crystal & space group & system & theory & result & expt. \\
\hline
AlBiSe2 & C2/c & - & DFT (r2SCAN) & mean atomic volume 25 Å³ per atom & - \\
2H-VS2 & P63/mmc & - & r²SCAN+rVV10 & magnetic moment per atom 0.3 μB/atom & - \\
AgF4La & P4/mmm & - & DFT (LDA) & ΔEf -3.2 eV/atom & - \\
GeO2 & Pna2_1 & +1% uniaxial deformation along [100] & hybrid DFT (HSE06) & mean atomic volume 16 Å³ per atom & unstrained GeO2 (P42/mnm): volume = 9.26 Å³/atom (diffraction) \\